First-principles data

r2SCAN+U+rVV10 run on spinel Ni2GeO4 finished: largest atomic moment = 1.70 μB, magnetisation = 0.00 T, lead of parallel spins over the best other order = -3 meV per magnetic atom; vs measured: ordered moment = 2.2 μB (cubic, for Ni, 4.2 K)
DFT (r2SCAN) run on antiperovskite Co3PdN finished: largest atomic moment = 1.74 μB, magnetisation = 1.21 T, size of the spin polarisation at Fermi level = 82 %, lead of parallel spins over the best other order = 91 meV per magnetic atom; vs measured: Co3PdN (Pm-3m): ordered moment = 1.2 μB (film, for Co, magnetometry)